Simulation summary

MnVGaSn2 (Cmce, #64)
functional: DFT (PBE)
largest spin moment on one atom: 2.640 μB

PbVGe2 (P3m1, #156)
functional: DFT (PBE)
remark: doubtful
density: 7.068 g/cm³
mean distance to the nearest neighbour: 2.666 Å
lattice constant a: 4.314 Å
lattice constant c: 17.64 Å
mean distance from the V site to its 4 nearest neighbours: 2.617 Å

Ir11Ni (P-6m2, #187), 4 GPa
functional: PET-OMAD-S (machine-learned potential)
lowest optical phonon at the zone centre (negative if imaginary): 29.43 cm⁻¹

blue gold (AuIn2)
functional: r2SCAN+D4
calculated band gap: 0.0 eV
experiment: band gap 0 eV (a metal, no gap)

CoNiSn2 (Pnnm, #58)
functional: DFT (PBEsol)
volume: 17 Å³ per atom

PbHgTe2 (R3m, #160), under biaxial strain of +1.2% in the (0001) plane
functional: r2SCAN+D3(BJ)
volume: 39 Å³ per atom

Ga3PAs2 (P63mc, #186)
functional: revPBE
formation energy: -0.4 eV per atom

FeCoNi6 (R-3m, #166)
functional: PET-OMat-S (machine-learned potential)
remark: without LO-TO splitting
highest zone-center phonon frequency: 257 cm⁻¹